First-principles data

[r2SCAN] KReO3 in #221: largest site-resolved magnetic moment = 0.20 μ_B, magnetic polarization J = 0.00 T, magnitude of the spin polarization at the Fermi level = 0.0 %, energy advantage of parallel spin alignment over the best alternative arrangement = -1 meV per magnetic atom
[r²SCAN+rVV10] LaAcCrS4 in I4mm: largest site-resolved magnetic moment = 2.98 μ_B, magnetic polarization J = 0.00 T, energy advantage of parallel spin alignment over the best alternative arrangement = -76 meV per magnetic atom
[r2SCAN] Sc2ZrSi2 in #127: largest site-resolved magnetic moment = 0.27 μ_B, magnetic polarization J = 0.00 T, magnitude of the spin polarization at the Fermi level = 0.0 %, energy advantage of parallel spin alignment over the best alternative arrangement = -5 meV per magnetic atom
[r²SCAN+rVV10] ordered CrSI0.5Cl0.5 in #25 (remark: the magnetic order is undecided): largest site-resolved magnetic moment = 2.80 μ_B, magnetic polarization J = 0.51 T, energy advantage of parallel spin alignment over the best alternative arrangement = 0.0 meV per magnetic atom
[r2SCAN] Mn4AlB4 in Immm: largest site-resolved magnetic moment = 2.40 μ_B, magnetic polarization J = 0.00 T, magnitude of the spin polarization at the Fermi level = 0.0 %, energy advantage of parallel spin alignment over the best alternative arrangement = -12 meV per magnetic atom
[r2SCAN] LuCoSi in Pnma: largest site-resolved magnetic moment = 0.84 μ_B, magnetic polarization J = 0.00 T, magnitude of the spin polarization at the Fermi level = 0.0 %, energy advantage of parallel spin alignment over the best alternative arrangement = -19 meV per magnetic atom
[r2SCAN] PaOS in P4/nmm: largest site-resolved magnetic moment = 0.60 μ_B, magnetic polarization J = 0.00 T
[r²SCAN+rVV10] LaScGe in #139: largest site-resolved magnetic moment = 0.26 μ_B, magnetic polarization J = 0.15 T, magnitude of the spin polarization at the Fermi level = 60 %, energy advantage of parallel spin alignment over the best alternative arrangement = 23 meV per magnetic atom
[r2SCAN] O3-NaTiS2 in R-3m (remark: the magnetic order is undecided): largest site-resolved magnetic moment = 0.77 μ_B, magnetic polarization J = 0.00 T, magnitude of the spin polarization at the Fermi level = 0.0 %, energy advantage of parallel spin alignment over the best alternative arrangement = -2 meV per magnetic atom
[r2SCAN] Fe2CoGa in F-43m: largest site-resolved magnetic moment = 2.79 μ_B, magnetic polarization J = 1.59 T, magnitude of the spin polarization at the Fermi level = 51 %, energy advantage of parallel spin alignment over the best alternative arrangement = 104 meV per magnetic atom; vs experiment: Fe2CoGa (L2_1, Fm-3m): saturation moment per atom 1.27 μB
[r²SCAN+U] Li2CrO2F in #194: largest site-resolved magnetic moment = 2.40 μ_B, magnetic polarization J = 0.00 T, energy advantage of parallel spin alignment over the best alternative arrangement = -54 meV per magnetic atom
[r²SCAN+U] LiTiO2 in #70: largest site-resolved magnetic moment = 0.65 μ_B, magnetic polarization J = 0.00 T, energy advantage of parallel spin alignment over the best alternative arrangement = -33 meV per magnetic atom
[r2SCAN] Mn3Sb2 in #137: largest site-resolved magnetic moment = 4.25 μ_B, magnetic polarization J = 0.00 T, energy advantage of parallel spin alignment over the best alternative arrangement = -258 meV per magnetic atom
[r²SCAN+rVV10] Fe3CrO4(OH)4 in #160: largest site-resolved magnetic moment = 3.85 μ_B, magnetic polarization J = 0.16 T, energy advantage of parallel spin alignment over the best alternative arrangement = -69 meV per magnetic atom
[r2SCAN] Sr2CoH6 in Fm-3m: largest site-resolved magnetic moment = 0.52 μ_B, magnetic polarization J = 0.00 T, magnitude of the spin polarization at the Fermi level = 0.0 %, energy advantage of parallel spin alignment over the best alternative arrangement = -29.5 meV per magnetic atom
[r²SCAN+rVV10] MoOClF in #71: largest site-resolved magnetic moment = 0.25 μ_B, magnetic polarization J = 0.00 T, magnitude of the spin polarization at the Fermi level = 0.0 %, energy advantage of parallel spin alignment over the best alternative arrangement = -2 meV per magnetic atom
[r²SCAN+rVV10] RbF2 in I4/mmm: largest site-resolved magnetic moment = 0.48 μ_B, magnetic polarization J = 0.00 T, energy advantage of parallel spin alignment over the best alternative arrangement = -1 meV per magnetic atom
[r2SCAN] ThUC2 in #166 (remark: the magnetic order is undecided): largest site-resolved magnetic moment = 0.27 μ_B, magnetic polarization J = 0.00 T, magnitude of the spin polarization at the Fermi level = 0.0 %, energy advantage of parallel spin alignment over the best alternative arrangement = -2 meV per magnetic atom
[PBE] TaCo in Pmma: largest site-resolved magnetic moment = 0.57 μ_B, magnetic polarization J = 0.00 T, magnitude of the spin polarization at the Fermi level = 0.0 %, energy advantage of parallel spin alignment over the best alternative arrangement = -5 meV per magnetic atom
[r2SCAN] URhC2 in #59: largest site-resolved magnetic moment = 1.35 μ_B, magnetic polarization J = 0.00 T, magnitude of the spin polarization at the Fermi level = 0.0 %, energy advantage of parallel spin alignment over the best alternative arrangement = -15.7 meV per magnetic atom
[r²SCAN+rVV10] LiCu3Be(BF4)F8 in #1: largest site-resolved magnetic moment = 0.77 μ_B, magnetic polarization J = 0.00 T
[r²SCAN+U] FeO in Immm (remark: the magnetic order is undecided): largest site-resolved magnetic moment = 3.45 μ_B, magnetic polarization J = 0.00 T; vs experiment: FeO (Fm-3m): ordered moment 4.03 μB (for Fe, for the composition Fe₀.₉₉O, at 8 K, by neutron diffraction, on a powder)
[r2SCAN] UZr3C4 in #221 (remark: the magnetic order is undecided): largest site-resolved magnetic moment = 0.83 μ_B, magnetic polarization J = 0.00 T, magnitude of the spin polarization at the Fermi level = 0.0 %, energy advantage of parallel spin alignment over the best alternative arrangement = -1.3 meV per magnetic atom
[r2SCAN] Hf2Ti3Ta in #187: largest site-resolved magnetic moment = 0.58 μ_B, magnetic polarization J = 0.05 T, magnitude of the spin polarization at the Fermi level = 13 %